* pyrite-type SiAs₂: MS2 ΔEf 0.01 eV/atom; vs experiment: SiAs2 (Pbam): formation enthalpy -11.1 kJ/mol (298 K, direct synthesis drop calorimetry)
* forsterite (Mg2SiO4) (Pnma): DFT-PBEsol volume 10.4 Å3/atom; vs experiment: volume 10.34 Å³/atom (diffraction)
* chlorargyrite (AgCl), on the r2SCAN structure: B3LYP calculated smallest direct gap 4.82 eV; vs experiment: smallest direct gap 5.15 eV
* rock-salt EuS: BEEF-vdW ΔEf -2.20 eV/atom; vs experiment: formation enthalpy -443.5 kJ/mol (rock-salt, 298 K)